MACE-MPA-0 (machine-learned potential) predicts that trigonal InGaSbAs in P3m1 has a formation enthalpy of -0.2 eV atom⁻¹. DFT (LDA) predicts that VHf2NbC4 in Pmmm has a density of states N(E) averaged over approximately EF ± 0.2 eV of 0.400 states/eV per atom. HSEsol predicts that rhombohedral Y2SiS in R-3m has a density of states N(E) averaged over approximately EF ± 0.2 eV of 0.205 states/eV per atom, a mean Fermi velocity ⟨vF⟩ of 5.533 10⁵ m/s, a GH of 47.21 GPa, an E_VRH of 117.8 GPa, an elastic constant C11 of 126.7 GPa and an elastic constant C12 of 49.56 GPa. DFT (LDA) gives tetragonal Cs2SCl4IBr in I4mm a calculated band gap Eg of 1.4 eV. DFT (LDA) gives tetragonal LaNiCuSi2 in I-4m2 a density of states N(E) averaged over approximately EF ± 0.2 eV of 0.416 states/eV per atom. DFT-PBEsol predicts that GdY3Ir6Ga2 in R3m has a calculated density of 13.55 g/cm3, an average nearest-neighbor distance of 2.689 Å, a cell parameter a of 5.503 Å, a cell parameter along the c axis of 24.06 Å, an avg. distance from Y to its 16 NNs of 3.148 Å and an avg. distance from Gd to its 16 NNs of 3.149 Å. rev-vdW-DF2 predicts that orthorhombic Sc2Ru3In in Cmmm has a V/N of 16 Å3/atom. PET-OMAD-S (machine-learned potential) gives orthorhombic Ti2MoAl5 in Pmmm a frequency of the lowest Γ-point optical mode (negative values denote imaginary frequencies) of 156.9 cm^-1. DFT-PBEsol predicts that trigonal LiLuTe2 in P-3m1 has a direction-averaged optical dielectric constant of 9.836 and a mean long-wavelength refractive index of 3.136. PET-OMat-S (machine-learned potential) predicts that hexagonal LiCuS in P-6m2 has a GH of 8.22 GPa, an E_VRH of 23.53 GPa, an elastic constant C11 of 132.2 GPa, an elastic constant C12 of 120.9 GPa, an elastic constant C13 of 6.10 GPa and an elastic constant C33 of 68.15 GPa. DFT-PBEsol gives trigonal Cs2PdF6 in P-3m1 (remark: without LO-TO splitting) a highest Γ-point phonon frequency of 570 cm^-1. DFT-r2SCAN predicts that rhombohedral Ag3NbSe3Te in R3m (remark: without LO-TO splitting) has a highest Γ-point phonon frequency of 285 cm^-1. r2SCAN-L predicts that rhombohedral CsK2Ag3Sb2 in R-3m (on the lattice of RbK2Ag3Sb2) has a calculated lowest direct band-gap energy E_dir of 1.235 eV. DFT-HSE06 predicts that tetragonal BaPdInSi2 in I4mm has a frequency of the lowest Γ-point optical mode (negative values denote imaginary frequencies) of 40.43 cm^-1. PET-OMat-S (machine-learned potential) predicts that Zr2Pd3Si in R-3m has a formation enthalpy of -0.7 eV atom⁻¹. DFT-PBEsol predicts that TiNH in F-43m (+1.5% shear strain between [001] and [110]) has a strain energy Es of -0.930 meV per atom and a σ_shear of -0.218 GPa. mBEEF predicts that monoclinic Rb2Cd2OSe2 in C2/m has a V/N of 28 Å3/atom. DFT-r2SCAN predicts that tetragonal BePbGe2P4 in I-4 has a V/N of 22 Å3/atom. DFT-r2SCAN predicts that Heusler VRu2Si (at 7.5 GPa) (remark: not the ground state) has a magnetization M of 0.2 μB/atom. PET-OMat-S (machine-learned potential) predicts that orthorhombic BaZrF6 in Cmme (+3% biaxial strain in the (001) plane) (remark: without LO-TO splitting) has a highest Γ-point phonon frequency of 533 cm^-1. MACE-MPA-0 (machine-learned potential) gives monoclinic Sc6Cr2InS3 in C2/m (remark: not the ground state; without LO-TO splitting) a highest Γ-point phonon frequency of 311 cm^-1. DFT (LDA) predicts that gamma-TiAl in P4/mmm (+1.2% shear strain between [001] and [110]) has a density of states N(E) averaged over approximately EF ± 0.2 eV of 0.895 states/eV per atom, a mean Fermi velocity ⟨vF⟩ of 3.712 10⁵ m/s, a strain energy Es of 0.864 meV per atom and a σ_shear of 1.508 GPa. SCAN predicts that orthorhombic GeSi4 in Imma has a calculated band gap Eg of 0.7 eV. Measurements on Si0.8Ge0.2 (alloy, amorphous) find an optical gap of 1.62 eV (film, hydrogenated (a-Si1-xGex:H), glow discharge). DFT-r2SCAN predicts that V2Fe in Cmcm has a density of states N(E) averaged over approximately EF ± 0.2 eV of 0.821 states/eV per atom, a GH of 99.20 GPa, an E_VRH of 261.2 GPa, a Poisson's ratio from the Hill-averaged bulk and shear moduli of 0.317, an isotropic aggregate VP of 7.120 km/s and a shear sound speed (polycrystalline) of 3.689 km/s. DFT-HSE06 predicts that tetragonal K2TlTaSe4 in I-42m has a formation enthalpy of -1.1 eV atom⁻¹. DFT-HSE06 gives L12 TaIr3 in Pm-3m a V/N of 15 Å3/atom. In experiments on it, the volume is 14.67 Å³/atom (diffraction). DFT-HSE06 gives orthorhombic SnCu in Cmcm a calculated band gap Eg of 0.0 eV. r2SCAN+D3(BJ)-ATM predicts that ScAgSe2 in P-421m has a formation enthalpy of -1.3 eV atom⁻¹. rev-vdW-DF2 gives rhombohedral MgAl2Se4 in R-3m a V/N of 24 Å3/atom. DFT-r2SCAN predicts that rutile-type SiO2 (-2% uniaxial strain along [100]) (remark: without LO-TO splitting) has a highest Γ-point phonon frequency of 970 cm^-1. In the lab, unstrained SiO2 (rutile (stishovite), P42/mnm) shows a highest zone-centre phonon of 967 cm⁻¹ (Raman scattering). DFT-r2SCAN gives hexagonal Sn2CGe in P6_3mc a formation enthalpy of 0.6 eV atom⁻¹. r2SCAN+SOC predicts that monoclinic Rb2AcBiS4 in P2/m has a V/N of 31 Å3/atom.